First-principles data

Q: What does DFT (PBE) give for Co2 Fe1 Pd1 (P2/m)?
A: The magnetic moment per atom is 1.61 Bohr magnetons per atom.

Q: What does r2SCAN meta-GGA give for C1 O6 Si2 (C222)?
A: The electron effective mass m* is 0.54 m_e.

Task: estimate the r2SCAN meta-GGA result for beta-tungsten diphosphide.
Answer: D_calc 9.204 g/cc, mean NN distance 2.263 Å, a 3.185 Å, unit-cell edge length b 11.16 Å, c 4.988 Å and minimum distance from W to any other atom 2.486 Å
In the lab, it shows a density of 9.17 g/cm³ (MoP2 type) and a = 3.168, b = 11.165, c = 4.975 Å (295 K, X-ray diffraction, on the paper's own axes).

Task: estimate the r2SCAN meta-GGA result for InGaS3 (C2/m) (+1% biaxial strain in the (001) plane).
Answer: volume per atom 22.2 A^3/atom